crystal	symmetry	system	functional	remark	result	experiment
MoSSe	Cm	I substituting for S (site 4 of 4), 1 in 8	rev-vdW-DF2	-	calculated widest gap near the Fermi level 0.401 eV; calculated gap between filled and empty levels 0.000 eV	MoSSe (P3m1): band gap = 1.96 eV (film, 1 layer, 13 K, scanning tunnelling spectroscopy)
galena (lead sulphide)	Fm-3m, no. 225	-	DFT (LDA)	-	calculated widest gap near the Fermi level 0.410 eV; calculated gap between filled and empty levels 0.410 eV	band gap = 0.41 eV (cubic, 298 K)
ordered Ba0.5Sr0.5FCl	Imma, no. 74	I-on-Cl substitution (9-fold site), 1/8 substitution	HSE06@PBE	-	calculated widest gap near the Fermi level 6.235 eV; calculated gap between filled and empty levels 6.235 eV	-
GeN2OSi	Cm, no. 8	-	HSE06@PBE	-	calculated widest gap near the Fermi level 5.321 eV; calculated gap between filled and empty levels 5.321 eV	-
GeSeSn2Te2	Cm, no. 8	-	DFT (LDA)	-	calculated widest gap near the Fermi level 0.335 eV; calculated gap between filled and empty levels 0.335 eV	-
NaSbSeTe	Pmn21	neutral Se interstitial, 32-atom cell	HSE06@PBE	doubtful: the k-points may have missed a band edge, or a crossing of bands	calculated widest gap near the Fermi level 0.303 eV; calculated gap between filled and empty levels 0.303 eV	-
LiGaSSe	Pmn21	Zn substituting for Ga, 1 in 8	DFT-PBEsol	doubtful: the moment doesn't fit the electron count, so bands are partly filled on this k-mesh	calculated widest gap near the Fermi level 0.745 eV; calculated gap between filled and empty levels 0.000 eV	-
YScAlN3	P3m1	-	DFT-PBEsol	-	calculated widest gap near the Fermi level 0.224 eV; calculated gap between filled and empty levels 0.224 eV	-
β-silicon nitride	-	neutral vacant N site (site 2 of 2), 42-atom supercell	HSEsol	-	calculated widest gap near the Fermi level 3.205 eV; calculated gap between filled and empty levels 0.000 eV; net spin moment of the cell 1 μB; largest spin moment on one atom 0.051 μB	undoped Si3N4 (amorphous): band gap = 5.0 eV (stoichiometric)
Al4InN6Sc	Cm, no. 8	-	DFT-r2SCAN	-	calculated widest gap near the Fermi level 3.230 eV; calculated gap between filled and empty levels 3.230 eV	-
As5In6P	Cm, no. 8	neutral vacant In site (site 5 of 6), 36-atom supercell	r²SCAN+D3(BJ)	-	calculated widest gap near the Fermi level 0.328 eV; calculated gap between filled and empty levels 0.000 eV	-
TiVO3	R3c	Pb substituting for V, 25% Pb	DFT-HSE06	not the ground state	calculated widest gap near the Fermi level 1.131 eV; calculated gap between filled and empty levels 1.131 eV; net spin moment of the cell 9 μB; largest spin moment on one atom 2.516 μB	-
ordered Ga0.75Al0.25N	P3m1, no. 156	-	HSE06@PBE	-	calculated widest gap near the Fermi level 3.424 eV; calculated gap between filled and empty levels 3.424 eV	Ga0.75Al0.25N (alloy): optical gap = 4.2 eV (film, nanostructure, 10 K, approximate absorption edge, waveguide layer in GaN quantum dot heterostructure, photoluminescence excitation)
defect chalcopyrite zinc indium selenide	-	neutral interstitial Se, 35-atom supercell	B3LYP	-	calculated widest gap near the Fermi level 2.041 eV; calculated gap between filled and empty levels 2.041 eV	undoped ZnIn2Se4 (defect chalcopyrite, I-4): band gap = 1.82 eV (298 K)
hexagonal lithium phosphide	P63/mmc, no. 194	+2% biaxial strain in the (0001) plane	DFT-HSE06	-	calculated widest gap near the Fermi level 1.444 eV; calculated gap between filled and empty levels 1.444 eV	-
ordered GaP0.2As0.8	Cm, no. 8	-	DFT-PBEsol	-	calculated widest gap near the Fermi level 0.621 eV; calculated gap between filled and empty levels 0.621 eV	GaP0.2As0.8 (alloy, F-43m): band gap = 1.62 eV (300 K)